1. Pd [Fm-3m], neutral Pd vacancy, 27-atom cell, from the pure elements: MEAM (force field) energy of formation 1.52 eV [experiment: Pd (Fm-3m): vacancy formation energy 1.85 eV (by positron annihilation)]
2. rock-salt indium(III) nitride: DFT-PBEsol formation enthalpy 0.12 eV/atom [experiment: InN (P63mc): formation enthalpy -4.8 kcal/mol, or -0.104 eV/atom (298 K)]
3. rhombohedral ScZnInO<sub>4</sub> [R3m, #160], (11-20) surface, 6.9 Å film: DFT-PBE mean distance to the closest neighbouring atom 1.993 Å, slab thickness d between the centres of the outermost atoms 5.295 Å, smallest interatomic separation 1.896 Å
4. hexagonal Al<sub>2</sub>SeS [P-6m2, #187], lead atom occupying an aluminum lattice site (next to 1 Al and 3 S), 1 in 16: hybrid DFT (HSE06) calculated gap between the highest occupied and lowest unoccupied levels 0.000 eV
5. cubic LiPd<sub>7</sub> [Fm-3m, #225], gallium atom occupying a lithium lattice site, 1 in 4: SevenNet-l3i5 (machine-learned potential) ΔE<sub>sub</sub> -0.81 eV
6. CdTe (cadmium(II) telluride), (110)-oriented film, about 14 Å thick: RPBE conduction band minimum below the vacuum level 3.75 eV
7. tetragonal HfCoNiSi<sub>2</sub> [I-4m2, #119], (100) surface, 5.5 Å film: DFT-PBEsol work function φ 4.66 eV
8. GaAlO3 [R-3], (0001) surface, 4.4 Å film: HSE06@PBE conduction band minimum below the vacuum level 2.64 eV
9. SnGeS2Se2 [Pm]: HSE06@PBE calculated E<sub>g</sub> 0.88 eV
10. GeSSe, neutral missing sulfur atom in a sheet, 36-atom cell: hybrid DFT (HSE06) calculated maximum gap around the Fermi energy 0.506 eV, calculated gap between the highest occupied and lowest unoccupied levels 0.000 eV, net spin magnetic moment per cell 0.000 μ_B, largest local magnetic moment (spin contribution) 0.000 μ_B
11. NaTl-type LiCd [Fd-3m], (111) surface, 11.5 Å film: rSCAN mean density of states in a window of roughly ±0.2 eV centred on E<sub>F</sub> 0.427 states/eV per atom
12. rhombohedral Al<sub>6</sub>C<sub>3</sub>N<sub>2</sub> [R-3m, #166], silicon atom occupying a nitrogen lattice site, 1 in 6: DFT-PBEsol (remark: doubtful: it includes the strain energy of another functional's geometry) ΔE<sub>sub</sub> 5.26 eV
13. 1T-HfSe2 [P-3m1], sheet, 2 layers: PBE0@PBE ionization energy 6.24 eV
14. tetragonal Hf<sub>3</sub>Si<sub>2</sub> [P4/mbm, #127], (100) surface, 7.0 Å film: DFT (r2SCAN) mean distance to the closest neighbouring atom 2.599 Å, slab thickness d between the centres of the outermost atoms 5.624 Å, smallest interatomic separation 2.408 Å
15. In4P3Sb [P3m1], neutral In vacancy (site 3 of 4), 32-atom cell: DFT-PBE (remark: doubtful: the moment doesn't fit the electron count, so bands are partly filled on this k-mesh) net spin magnetic moment per cell 1.148 μ_B, largest local magnetic moment (spin contribution) 0.319 μ_B
16. orthorhombic Al<sub>2</sub>B<sub>4</sub>P<sub>5</sub>N [C222, #21]: DFT (r2SCAN) density ρ 2.830 g/cm3, mean distance to the closest neighbouring atom 1.928 Å, unit-cell parameter a 4.612 Å, cell length b 14.63 Å, unit cell dimension c 4.627 Å, average distance from N to its 2 nearest neighbors 1.718 Å
17. tetragonal IrCuAl<sub>4</sub> [I422, #97], (100) surface, 12.2 Å film: DFT-PBE mean distance to the closest neighbouring atom 2.509 Å, slab thickness d between the centres of the outermost atoms 10.88 Å, smallest interatomic separation 2.449 Å
18. hexagonal InAl<sub>3</sub> [P6<sub>3</sub>/mmc, #194]: AM05 calculated E<sub>g</sub> 0.00 eV
19. Pt2SSe2Te [Cm], (010) surface, 3.8 Å film: DFT (r2SCAN) conduction band minimum below the vacuum level 4.19 eV
20. tetragonal Zr<sub>5</sub>CN<sub>4</sub> [I4/mmm, #139], (110) surface, 6.9 Å film: DFT-PBE mean distance to the closest neighbouring atom 2.241 Å, slab thickness d between the centres of the outermost atoms 4.789 Å, smallest interatomic separation 2.160 Å
21. rhombohedral Li<sub>2</sub>NbAsO<sub>6</sub> [R3, #146], hafnium atom occupying a niobium lattice site, 1 in 4: DFT-PBE (remark: doubtful) net spin magnetic moment per cell 1 μ_B
22. monoclinic Sc<sub>2</sub>Ti<sub>2</sub>O<sub>7</sub> [C2/m, #12], lead atom occupying a scandium lattice site, 25% Pb: r²SCAN+rVV10 calculated maximum gap around the Fermi energy 1.779 eV, calculated gap between the highest occupied and lowest unoccupied levels 0.106 eV
23. trigonal tellurium, (0001) surface, 10.0 Å film: PET-MAD-S 1.6 (machine-learned potential) E<sub>surf</sub> 0.43 J/m2
24. PdPtBr2Cl2, sheet: DFT-PBEsol (remark: doubtful) ionization energy 6.10 eV